Calculated properties

We ran HSE06 on a Ga substitutional on Zn in tetragonal Cu2I4Zn in P-42m (1 in 4) and found that its theoretical widest gap in the density of states around E_F is 1.297 eV, its theoretical highest occupied to lowest unoccupied eigenvalue gap is 0.614 eV, its net μ_spin per cell is 1 μ_B and its largest atomic spin magnetic moment is 0.276 μ_B. In the lab, Cu2I4Zn (I-42m) shows a band gap of 3.1 eV (film, optical absorption).